DFT results

Within DFT (r2SCAN), BeCd₃S₂Se₂ (space group R3m) is found to have a theoretical density of 6.015 g/cm^3, a mean nearest-neighbor separation of 2.652 Å, a cell parameter a of 3.786 Å, a length of lattice vector c of 37.91 Å and a ⟨dNN⟩ (Be site, 6-fold coordination) of 2.530 Å.

Within DFT (LDA), ordered MgSi₀.₅Ge₀.₅As₂ (space group I-4) is found to have a polycrystalline longitudinal sound velocity of 4.982 km s⁻¹, an aggregate shear-wave velocity VS of 2.616 km s⁻¹ and a θD from the mean sound velocity of 304.9 K.

Within DFT (PBEsol), Cu₃O₄Sr (space group Cmmm) (-1.5% uniaxial strain along [010], other dimensions held) (remark: doubtful; without LO-TO splitting) is found to have a highest Γ-point phonon frequency of 572 cm-1.

Within DFT (r2SCAN), ordered Sr₀.₅Ca₁.₅Zn₃Ga (space group R3m) is found to have a lowest zone-center optical phonon frequency (negative if imaginary) of 60.09 cm-1.

Within hybrid DFT (HSE06), Cd3SnSe4 (space group I-42m) (+2% uniaxial strain along [100], other dimensions held) is found to have a lowest zone-center optical phonon frequency (negative if imaginary) of 42.41 cm-1.

Within DFT (PBEsol), Au2HgSiS3Te (space group Cm) (+0.75% biaxial strain in the (001) plane) (remark: without LO-TO splitting) is found to have a highest Γ-point phonon frequency of 494 cm-1.

C₂S₂ScY₃ (space group P3m1) was studied in DFT (LDA) (remark: doubtful: it includes the strain energy of another functional's geometry), where its formation enthalpy equals -1.39 eV atom⁻¹.

CHf₃N₃Ti (space group Amm2) was studied in r2SCAN+D3(BJ)-ATM, where its V/N equals 11.3 Å³/atom.

Within HSE12s+SOC, ordered WGe₀.₂₅Si₁.₇₅ (space group P4mm) is found to have a calculated band gap Eg of 0.00 eV.

Within DFT (LDA), alpha-SSn (remark: doubtful: it relaxed to a cell whose proportions differ from the given one's by over 8%) is found to have a calculated lowest direct band-gap energy E_dir of 0.526 eV. Experimentally, it has a smallest direct gap of 1.39 eV (alpha-SSn, orthorhombic Pnma, single crystal, 27 K, spectroscopic ellipsometry).

Within DD-PBE0, ordered Al₀.₄In₀.₂Ga₀.₄As (space group Cm) (-2.4% biaxial strain in the (010) plane) is found to have a calculated band gap Eg of 1.33 eV.

Within r2SCAN+D3(BJ), ordered Cs₀.₅Rb₀.₅NaTiO₃ (space group Amm2) is found to have a V/N of 15.1 Å³/atom.

Within DFT (PBEsol), I₆K₂LiSc (space group I4/m) is found to have a static relative permittivity of 16.0.

zincblende BeTe was studied in PET-MAD-S 1.6 (machine-learned potential), where its V/N equals 22.7 Å³/atom.

BrCN (space group Pmmn) (at 6 GPa) was studied in HSE06+D3, where its calculated band gap Eg equals 5.42 eV.

Within BEEF-vdW, Ag₂InSb₂Sn (space group R3m) (-2.25% uniaxial strain along [0001], other dimensions held) is found to have a density of states within about 0.2 eV of the Fermi energy of 0.426 states/eV per atom, a strain energy of 2.112 meV/atom and a uniaxial stress σ (positive in tension) of -1.231 GPa.

BrTeY (space group Pmmn) was studied in SOGGA11 (remark: doubtful), where its mh* (harmonic average over directions) equals 0.506 mₑ.

Within PBEsol+D3(BJ), KNa2Bi (space group Fm-3m) is found to have a formation enthalpy of -0.51 eV atom⁻¹.

Within DFT (r2SCAN), La2Sn3SiSb2 (space group Fmmm) is found to have a V/N of 26.8 Å³/atom.

Within DFT (PBEsol), AlLaSi (space group P-6m2) is found to have a theoretical density of 4.824 g/cm^3, a mean nearest-neighbor separation of 2.716 Å, a cell parameter a of 4.236 Å, a length of lattice vector c of 4.296 Å and a ⟨dNN⟩ (Si site, 3-fold coordination) of 2.446 Å.

AsBiCaO₆ (space group P312) was studied in QSGW, where its calculated band gap Eg equals 4.63 eV.

NbRuSi (space group P4/nmm) was studied in DFT (LDA), where its density of states within about 0.2 eV of the Fermi energy equals 0.703 states/eV per atom.

Within DFT (r2SCAN), Li₂SiSrTe₄ (space group I-42m) (+0.8% biaxial strain in the (001) plane) is found to have a strain energy of 0.562 meV/atom and an average of the two in-plane principal stresses (tension taken as positive) of 0.372 GPa.

ScGaN2 (space group P3m1) (-3% uniaxial strain along [1-100]) was studied in PET-MAD-S 1.6 (machine-learned potential), where its V/N equals 12.7 Å³/atom.

BaIS (space group Immm) was studied in DFT (PBEsol), where its static relative permittivity equals 7.4.

Ca₂I₆Mn (space group P-31m) was studied in HLE17, where its magnetic moment equals 0.56 μB/atom.

Within hybrid DFT (HSE06), LaPtO4 (space group P-1) (remark: doubtful: the run may have ended in a false, metastable or unconverged electronic or spin state) is found to have a formation enthalpy of -1.49 eV atom⁻¹.

Within PBEsol+DMFT, hexagonal FeGe (space group P6/mmm) (-3.6% uniaxial strain along [1-100], other dimensions held) is found to have a largest long-lived d-shell local moment in the paramagnetic state of 1.391 μB and a largest instantaneous d-electron local moment of 2.074 μB.

Ca₂O₃V (space group Immm) (+1.6% uniaxial strain along [010]) was studied in vdW-DF-cx, where its calculated band gap Eg equals 1.03 eV.

Within DFT (PBEsol), Co₂CuTi₃ (space group P-3m1) (remark: without LO-TO splitting) is found to have a highest Γ-point phonon frequency of 287 cm-1.

Within DFT (PBEsol), Sc2ZrCu3 (space group P4/mmm) is found to have a C33 of 147.2 GPa, a C44 of 49.08 GPa, a direction-averaged ωp of 4.365 eV, a free-carrier plasma energy in the ab plane of 4.566 eV, an unscreened plasma frequency along c of 3.933 eV and a direction-averaged resistivity scaling figure of merit (ρ0λ) of 9.792 10⁻¹⁶ Ω m².

Within SevenNet-0 (machine-learned potential), ordered LaCo₂Sb₀.₅As₁.₅ (space group Amm2) is found to have a V/N of 18.2 Å³/atom.